First-principles data

According to r²SCAN, Ti5Si4 in Pnma has a shear modulus of 102 GPa and a Young's modulus of 249 GPa. As measured, Ti5Si4 (P41212) has a Young's modulus of 241 GPa (polycrystal, nanoindentation at 50 mN).

According to r²SCAN, Cr5Te4Se4 in C2/m has a shear modulus of 26 GPa and a Young's modulus of 66 GPa.

At the r²SCAN level, Ta2MoOs in Fm-3m shows a shear modulus of 144 GPa and a Young's modulus of 369 GPa.

According to r²SCAN, orthorhombic dicalcium germanide has a shear modulus of 24 GPa and a Young's modulus of 59 GPa.

At the r²SCAN level, Cu2ZnSnSe2S2 in Fmm2 shows a shear modulus of 29 GPa and a Young's modulus of 77 GPa.

At the r²SCAN level, LaGdAl4 in F-43m shows a shear modulus of 57 GPa and a Young's modulus of 137 GPa.

At the r²SCAN level, PbSnTe2 in R-3m shows a shear modulus of 28 GPa and a Young's modulus of 70 GPa.

At the r²SCAN+rVV10 level, cobalt distannide (CoSn2) in I4/mcm shows a shear modulus of 70 GPa and a Young's modulus of 174 GPa.

At the r²SCAN level, Hf4Re3Al in Pmmm shows a shear modulus of 78 GPa and a Young's modulus of 206 GPa.

At the r²SCAN+rVV10 level, Na15Ba12HfAs16 in P1 shows a shear modulus of 23 GPa and a Young's modulus of 55 GPa.

According to r²SCAN+U, beta-manganese(II) pyrovanadate has a shear modulus of 34 GPa and a Young's modulus of 92 GPa.

At the r²SCAN level, NiSbTe in P213 shows a shear modulus of 51 GPa and a Young's modulus of 128 GPa.

According to r²SCAN, Zr2TcRu in Fm-3m has a shear modulus of 87 GPa and a Young's modulus of 227 GPa.

According to r²SCAN+rVV10, SrSI in C2/m has a shear modulus of 8 GPa and a Young's modulus of 21 GPa.

At the r²SCAN+rVV10 level, CdC4N2H4Cl2 in C2/m shows a shear modulus of 10 GPa and a Young's modulus of 27 GPa.

At the r²SCAN level, Pd6CuTe in C2/m shows a shear modulus of 38 GPa and a Young's modulus of 105 GPa.

At the r²SCAN level, Zr2TaRu5B2 in P4/mbm shows a shear modulus of 143 GPa and a Young's modulus of 362 GPa.

According to r²SCAN+rVV10, CaB12 in Fm-3m has a shear modulus of 197 GPa and a Young's modulus of 450 GPa.

According to r²SCAN, Bi3RuNb12O36 in P1 has a shear modulus of 62 GPa and a Young's modulus of 146 GPa.

According to r²SCAN, AgAlSnS4 in P4322 has a shear modulus of 30 GPa and a Young's modulus of 79 GPa.

According to GGA-PBEsol, Zr4CN in Imma has a shear modulus of 49 GPa and a Young's modulus of 132 GPa.

According to r²SCAN+rVV10, Rb3GaSe3 in C2/m has a shear modulus of 7 GPa and a Young's modulus of 19 GPa.

According to r²SCAN, Zr3GeO8 in I-42m has a shear modulus of 64 GPa and a Young's modulus of 175 GPa.

According to r²SCAN, Hf2MoHg in P4/mmm has a shear modulus of 51 GPa and a Young's modulus of 137 GPa.

At the r²SCAN level, TaFeB in Pnma shows a shear modulus of 187 GPa and a Young's modulus of 455 GPa.

According to r²SCAN, Y2CuGeBi in P63/mmc has a shear modulus of 48 GPa and a Young's modulus of 119 GPa.

At the r²SCAN level, Lu2RhAl4Si2 in I4/mmm shows a shear modulus of 64 GPa and a Young's modulus of 161 GPa.

At the r²SCAN level, YZrPb in P4/nmm shows a shear modulus of 36 GPa and a Young's modulus of 94 GPa.

According to r²SCAN, Mg2Pd5Tl in Pbam has a shear modulus of 51 GPa and a Young's modulus of 134 GPa.

According to r²SCAN, CsHgTe in Immm has a shear modulus of 9 GPa and a Young's modulus of 22 GPa.

At the r²SCAN+rVV10 level, SrTe2 in I4/mcm shows a shear modulus of 23 GPa and a Young's modulus of 56 GPa.

According to r²SCAN, Y2Zn16In in R3m has a shear modulus of 62 GPa and a Young's modulus of 151 GPa.